formula & space group & case & method & volume [Å³/atom] & expt. \\
\hline
hcp Fe & - & +3% uniaxial deformation along [1-100] & optB88-vdW & 10.3 & unstrained Fe (Im-3m): volume = 11.64 Å³/atom (10 K, diffraction) \\
tetragonal Ag₂NaPS₄ & I-42m, No. 121 & - & optB88-vdW & 22.9 & - \\
tetragonal CoPtSr₂Si₂ & P-4m2, No. 115 & - & PBEsol & 22.6 & - \\
rhombohedral TaLu₆O₁₂ & R-3, No. 148 & - & PBEsol & 12.7 & - \\
Pb2Hg3SeTe4 & Immm & - & PBEsol & 28.7 & - \\
cubic SnTi₃ & Pm-3m, No. 221 & -1.6% (001) biaxial strain & LDA & 16.7 & - \\
tetragonal CuCo₅MoTa & P4/mmm, No. 123 & - & MACE-MPA-0 (machine-learned potential) & 12.0 & - \\
orthorhombic Ti₆CuCo₅ & Cmmm, No. 65 & -2% (100) biaxial strain & MACE-MPA-0 (machine-learned potential) & 13.2 & - \\